{"formula": "AlNbTiC", "sg": "#187", "case": "In substituting for Al (next to 6 Al and 6 Ti), +0.5% (0001) epitaxial strain, dopant fraction 1/8", "xc": "LDA", "DOS near EF (about ±0.4 eV) [states/eV per atom]": 0.348}
{"formula": "ordered GeS0.5Se0.5", "sg": "#11", "expt.": "GeS0.5Se0.5 (alloy, Pnma): smallest direct gap 1.38 eV (polarised absorption and photoreflectance)", "xc": "rVV10", "calculated lowest direct band-gap energy E_dir [eV]": 1.091}